First-principles data

At the r2SCAN level, AsCuLi2 (F-43m) shows a static εr of 22.6.
According to r2SCAN+rVV10, AuTe2I (Pmma) has an atomic volume of 31.0 Å³ per atom. Experimentally, AuTe2I (Pmma) has a volume of 30.24 Å³/atom (diffraction).
According to HSE06, Ac2CeF2O4 (P-3m1) has a theoretical Eg (direct) of 3.56 eV.
According to r2SCAN, NaS2Sn (R-3m) has a median-to-maximum ratio of the plasma frequencies along the three principal axes of 1, a mean interband contribution to Im ε between 800 and 2500 nm of 0.0, a mean absorption cross section per unit volume of a small sphere in water at wavelengths from 700 to 1350 nm of 10.4 μm² per μm³ and a mean absorption cross section per unit volume of a small sphere in water at wavelengths from 400 to 700 nm of 3.4 μm² per μm³.
According to r2SCAN+rVV10, for the best-conducting or the mean polarisation, BaTaTe3 (P63/mmc) has a lowest plasmon energy for the most conductive or the average polarisation of 6.47 eV.
At the r2SCAN+rVV10 level, As3Mo3Na2 (P-6m2) shows a magnetic moment per atom of 0.00 Bohr magnetons per atom.
According to r2SCAN+rVV10, PbY2I2 (P-3m1) has a CBM effective mass of 0.34 mₑ.
At the r2SCAN level, AlLi3Pd (R-3m) shows a formation enthalpy of -0.39 eV atom⁻¹.
At the r2SCAN level, RaHgTeS (Cmc21) (gap: own, wavelength: 589, thickness: 500) shows a birefringence Δn at 589 nm of 0.207.
At the r2SCAN+rVV10 level, O4TaTl3 (P63/m) shows a density ρ of 7.65 g/cm³, an energy above the lowest-energy combination of other phases of 42 meV/atom and a cohesive energy per atom of 5.14 eV atom⁻¹.
According to a switching path (energies and Berry phases in r2SCAN), WO3 (R3c) has a theoretical polarization switching field of 6.9 MV/cm.
According to r2SCAN, Al2CaSe4 (Cccm) has a density ρ of 3.83 g/cm³, an energy above the lowest-energy combination of other phases of 6 meV/atom and a cohesive energy per atom of 4.17 eV atom⁻¹.